Calculated properties

GFN1-xTB (tight binding) predicts that Bi substituting for Si (BiSi) (site 2 of 5) in SnSi5Ge6 [P3m1] (site fraction 1/20) has a computed gap between filled and empty levels of 0.000 eV.
PBE+D3(BJ) gives a nanosheet of WMoS2Se2 [Cm] (2L) a cleavage energy of 0.57 J/m2.
DFT-PBE gives Ge2Sn3SiN8 [Pm] a bulk modulus of 142 GPa.
DFT (LDA) predicts that a neutral Se-site vacancy (VSe) (site 1 of 4) in PtMo3Se8 [Pmm2] (24-atom host supercell, chemical potentials taken from the elemental phases) (remark: doubtful: it includes the strain energy of another functional's geometry) has a defect formation energy of 1.73 eV.
GW (G0W0 from PBEsol) predicts that B1 MgO has a computed band gap of 7.00 eV. Experimentally, MgO (Fm-3m) has a band gap of 7.7 eV (direct, optical).
PBE+D3(BJ) predicts that a neutral Se antisite on the W site (SeW) in NbWS3Se [P3m1] (24 atoms/cell) has a mean outward shift of the defect site's first shell of neighbours of 0.101 Å and a largest shift of a host atom of 0.188 Å.
HSE06@PBE predicts that the (10-10) surface of wurtzite GaN [P63mc] (11.2 Å film) has a computed smallest direct gap of 2.669 eV. Experimentally, bulk GaN (2H, P63mc) has a band gap of 3.39 eV (direct).
MS2 predicts that the (11-20) surface of GaAl2P3 [P3m1] (7.8 Å film) has an electron affinity of 4.24 eV.
DFT-PBEsol gives cubic SrF2 [Fm-3m] a volume of 16.0 Å³/atom. In the lab, it shows a volume of 16.26 Å³/atom (diffraction).
DFT-PBEsol gives the Hg2Zn3S4Se (010) surface [Imm2] (7.9 Å thick film) a mean distance to the nearest neighbour of 2.341 Å, a distance between the film's outermost nuclei of 6.446 Å and a shortest distance between two atoms of 2.269 Å.
DFT-PBEsol predicts that the NbIrSi (100) surface [Pnma] (6.4 Å thick film) has a mean distance to the nearest neighbour of 2.453 Å, a distance between the film's outermost nuclei of 6.076 Å and a shortest distance between two atoms of 2.350 Å.
DFT-PBE gives the Si2CGe (11-20) surface [R3m] (5.2 Å thick film) a computed band gap of 0.00 eV.
DFT-PBEsol gives Ga2AlIn3P4As2 [Cm] a mean electron mass of 0.07 m_e.
DFT-r2SCAN predicts that the Ni2Au3Al3 (110) surface [P4mm] (11.5 Å thick film) has a surface energy of 0.98 J/m2.
PET-OMAD-S+D3(BJ) (machine-learned potential) predicts that ScAlN2 [P4/mmm] has a volume of 9.7 Å³/atom.
DFT-PBEsol predicts that Ti3Co3Ge2Si [P-62m] has a lattice constant a of 6.073 Å and a lattice constant c of 3.659 Å.
DFT-PBEsol gives Zn substituting for Al (ZnAl) (9-fold site) in Mn3Ir2Al3 [P-6m2] (16.7% Zn doping) (remark: doubtful: the average over energy may be far from the value at the Fermi level itself, and can even change the other way) a spin polarisation near the Fermi level of -14.38 %.
DFT-PBE gives the B3 AlP (110) surface (3.9 Å thick film) an electron affinity of 3.75 eV.
PBE+D3(BJ) gives a neutral N-site vacancy (VN) in a sheet of AlN (32 atoms/cell) a computed widest gap near the Fermi level of 2.867 eV and a computed gap between filled and empty levels of 0.000 eV.
PET-OMat-S (machine-learned potential) predicts that a sheet of InTe [P63/mmc] (1 layer) (remark: doubtful: it includes the strain energy of another functional's geometry) has an energy of formation of -0.35 eV/atom.
DFT-PBEsol gives P substituting for O (PO) (site 3 of 3) in alpha-CdSO4 (site fraction 1/16) a computed widest gap near the Fermi level of 0.990 eV and a computed gap between filled and empty levels of 0.990 eV.
DFT-PBEsol predicts that Cd2ZnSeTe2 [P3m1] has a lattice constant a of 4.377 Å, a lattice constant c of 21.57 Å, a density of 5.794 g/cm³, a mean distance to the nearest neighbour of 2.639 Å and a mean distance from Zn to its 4 nearest neighbours of 2.603 Å.
DFT-PBEsol gives the Al3PSb2 (100) surface [Imm2] (6.3 Å thick film) an electron affinity of 5.13 eV.
DFT-PBE gives the TiIrSi2 (010) surface [P21/m] (8.0 Å thick film) (remark: doubtful: it includes the strain energy of another functional's geometry) a surface energy of 1.26 J/m2.
DFT-PBEsol gives a neutral Sn vacancy in HfSn2GeO8 [Immm] (24-atom cell) a net spin moment of the cell of 4 μB and a largest spin moment on one atom of 0.730 μB.
DFT-r2SCAN gives the PdSeS (010) surface [Pca21] (11.7 Å thick film) an ionization energy of 4.89 eV.
DFT-PBEsol gives a neutral Fe-site vacancy (VFe) in Li2Fe2CS [P4mm] (24 atoms/cell) (remark: doubtful) a density of states within about 0.4 eV of the Fermi level of 0.524 states/eV per atom and a spin polarisation near the Fermi level of -6.19 %.
RPBE gives the 4H-Cu (0001) surface [P63/mmc] (10.3 Å thick film) a density of states within about 0.2 eV of the Fermi level of 0.329 states/eV per atom.
PET-MAD-S 1.6 (machine-learned potential) predicts that the ordered In0.5Ga0.5Se (110) surface [P4/mmm] (8.6 Å thick film) has a surface energy of 0.32 J/m2.
PBEsol+D3(BJ) gives a neutral Sb-site vacancy (VSb) in ordered GaSb0.25As0.75 [P-43m] (32 atoms/cell) a computed gap between filled and empty levels of 0.000 eV.
PBE+D3(BJ) predicts that a nanosheet of TiSSe [P3m1] (3L) has a cleavage energy of 0.56 J/m2.
DFT-PBE predicts that the (001) surface of rock-salt ZnO [Fm-3m] (10.8 Å film) has an electron affinity of 4.46 eV. Experimentally, ZnO (wurtzite, P63mc) has an electron affinity of 4.35 eV.